Computed values

| Compound | Space group | Case | Theory | Remark | Result | measured |
|---|---|---|---|---|---|---|
| Sr2CP2Cl2 | C2/m | under biaxial strain of -3% in the (001) plane | PBE | - | computed min. direct gap 1.695 eV | - |
| Se | P3121 | +3% biaxial strain in the (0001) plane | PBE+D3(BJ) | - | lowest zone-center optical phonon frequency (negative if imaginary) 118.1 cm^-1 | - |
| lithium indium oxide | Pna2_1 | external pressure of 4 GPa | PBE0@PBE | - | computed min. direct gap 3.790 eV | - |
| baddeleyite-type TiO2 | P21/c | at 6 GPa | r2SCAN | - | relative enthalpy ΔH (vs. fluorite phase) -226.6 meV per atom | - |
| CdKSb | P4/nmm | under biaxial strain of +2% in the (001) plane | PBEsol | - | (001) out-of-plane strain -1.555 % | - |
| Al2InScN4 | I-4 | under biaxial strain of -2% in the (001) plane | PBEsol | - | lowest zone-center optical phonon frequency (negative if imaginary) 178.1 cm^-1; relative permittivity εr (electronic contribution, averaged over directions) 5.983; orientationally averaged refractive index in the long-wavelength limit 2.446; optical anisotropy Δn (ne − no) -0.051 | - |
| hcp Hf | P63/mmc | - | LDA | doubtful | mean magnitude of the group velocity on the Fermi surface 3.499 10⁵ m/s | - |
| As | Pm-3m | - | r2SCAN | - | mass density 6.276 g/cc; average nearest-neighbor distance ⟨dNN⟩ 2.706 angstrom; lattice parameter a 2.706 angstrom; As-site bond length averaged over the 6 nearest neighbours 2.706 angstrom | As (gray, rhombohedral, R-3m): density = 5720 kg/m³ (293 K) |
| cesium silver antimony chloride double perovskite | - | shear strain of +3.6% between the [110] and [001] directions | PET-OMAD-S (machine-learned potential) | - | strain-induced change in total energy 1.031 meV per atom; shearing stress (τ) 0.313 GPa | - |
| niobium pentoxide | Cm | - | r2SCAN+rVV10 | - | computed min. direct gap 3.073 eV | Nb2O5 (orthorhombic T-phase, Pbam): band gap = 3.42 eV (powder, UV-vis spectroscopy) |
| NbS2 | - | sheet, +1.5% biaxial strain in its plane | PBE | without LO-TO splitting | highest Γ-point phonon frequency 368 cm^-1 | - |
| SnNiO2Cl2 | - | two-dimensional (2D) nanosheet, uniaxial strain of +1.5% parallel to the shortest primitive vector | rSCAN | - | maximum site-projected spin moment 1.609 μ_B | - |
| lithium thiogallate | P-3m1 | under biaxial strain of +1.5% in the (0001) plane | PBE | - | strain-induced change in total energy 3.761 meV per atom; mean biaxial stress (tension positive) 2.528 GPa | - |
| vanadium diselenide | P-3m1 | - | r2SCAN+rVV10 | - | net magnetic moment μ 0.00 Bohr magnetons per atom | - |
| ZnNi3Gd3 | Cmcm | - | PBE+U | - | maximum site-projected spin moment 6.980 μ_B | - |
| hcp La | P63/mmc | - | optB88-vdW | doubtful | mean magnitude of the group velocity on the Fermi surface 3.017 10⁵ m/s | - |